Calculated properties

formula	space group	expt.	functional	remark	result
nickel subsulphide	R32	-	GGA-PBE	-	Ni spin moment 0.00 μ_B
rhombohedral BFO	-	C11 215 GPa (by acoustic pump-probe spectroscopy, on a single crystal)	PBE+D3	-	modulus of elasticity in shear (isotropic) 36.4 GPa; isotropic modulus of elasticity E 98.3 GPa; aggregate Poisson's ratio 0.349; single-crystal elastic constant C11 213 GPa; single-crystal elastic constant C12 126 GPa; single-crystal elastic constant C13 54.7 GPa
cubic perovskite europium titanium oxide	-	-	vdW-DF-cx	-	calculated bandgap energy 0.00 eV
caesium arsenide	P63cm	a = 10.783, c = 11.147 Å (single crystal, 293 K, single-crystal X-ray diffraction)	r²SCAN	-	c lattice constant 11.252 angstrom
lawsonite (CaAl2Si2O7(OH)2·H2O)	Cmcm	volume 8.88 Å³/atom (295 K, diffraction)	HSEsol	-	volume 8.7 Å³/atom
wurtzite magnesium telluride	P63mc	formation enthalpy -208 kJ/mol (powder, tabulated experimental enthalpy)	vdW-DF3-opt2	-	formation energy from the elements -0.87 eV/atom
FeSi2	Cmce	-	optB86b-vdW	-	Fe spin moment 0.00 μ_B
α-ThSi2-type lanthanum disilicide	-	-	r²SCAN	-	volume 21.9 Å³/atom
wulfenite (PbMoO4)	I41/a	formation enthalpy -1052.3 kJ/mol (wulfenite, 298 K)	HSE	-	formation energy from the elements -1.79 eV/atom
orthoferrite TbFeO3	-	volume 11.39 Å³/atom (diffraction)	PBE+D3	-	volume 11.3 Å³/atom
Ba2YInSe5	Cmc21	volume 29.37 Å³/atom (153 K, diffraction)	r²SCAN0	-	volume 30.2 Å³/atom
sellaite (magnesium difluoride)	-	-	r²SCAN, harmonic	-	frequency of the highest optical mode at Γ with LO–TO splitting 624 cm^-1
Eu1 P2 Zn2	P-3m1	-	GGA-PBE	-	formation energy from the elements -0.75 eV/atom
hexagonal lanthanum(III) bromide	-	formation enthalpy -208 kcal/mol (298 K)	HSE06+D3	-	formation energy from the elements -2.26 eV/atom
V2C	Pbcn	V2C (phase not stated): formation enthalpy -147.28 kJ/mol (298 K)	HSE06+D3	-	formation energy from the elements -0.61 eV/atom
rocksalt europium monosulfide	-	static permittivity 11.1	HSEsol	-	static k value 14.8
hexagonal Sc3In	P63/mmc	ordered moment 0.066 μB (for Sc, magnetisation)	r²SCAN+D4	-	Sc spin moment 0.46 μ_B
europium manganite	Pnma	a = 5.866, b = 7.448, c = 5.34 Å (diffraction, on the paper's own axes)	PBE+D3	-	a 5.415 angstrom; b lattice parameter 7.627 angstrom; c lattice constant 5.394 angstrom
corundum-type Mg4Ta2O9	-	-	revPBE+D3	of the electrons alone, at long wavelengths	refractive index n 1.95; birefringence 0.0213
rutile titania	-	volume 10.39 Å³/atom (300 K, diffraction)	B3LYP	-	volume 10.5 Å³/atom
Yb2CdS4	Fd-3m	-	rVV10	-	Yb spin moment 0.52 μ_B
D019 Mg0.75Cd0.25	-	-	r²SCANh	-	volume 21.4 Å³/atom
rock-salt KBr	Fm-3m	formation enthalpy -393.8 kJ/mol (B1, 298.15 K)	GGA-PBEsol	-	formation energy from the elements -1.74 eV/atom
Ba3 O13 V4	C2/c	-	LDA	of the electrons alone, at long wavelengths	refractive index n 1.92; birefringence 0.0621
europium hexaboride	Pm-3m	volume 10.51 Å³/atom (diffraction)	revPBE+D3	-	volume 10.0 Å³/atom
hexagonal WC	P-6m2	a = 2.91 Å (hP2)	r²SCAN+D3	-	a 2.904 angstrom; c lattice constant 2.829 angstrom
Fe2 Ga1 Mn1	Fm-3m	-	r²SCAN0	-	Fe spin moment 3.30 μ_B; Mn spin moment 4.20 μ_B
zincblende indium(III) arsenide	F-43m	bulk modulus 58.1 GPa (zincblende)	revTPSS	-	bulk modulus 53 GPa
B1 barium monoselenide	-	electronic permittivity 4.97 (rock-salt)	PBE0	-	ion-clamped dielectric constant 4.62
1T-chromium ditelluride	-	-	RPBE	-	formation energy from the elements -0.22 eV/atom
euclase (BeAlSiO4(OH))	-	c = 4.633 Å (euclase, monoclinic, single crystal, 300 K, P21/a setting, single-crystal XRD, on the paper's own axes)	rev-vdW-DF2	-	a 4.655 angstrom; b lattice parameter 14.388 angstrom; c lattice constant 4.807 angstrom; unit-cell angle β 100.22 °
strontium boride	Pm-3m	a = 4.193 Å	optB86b-vdW	-	a 4.187 angstrom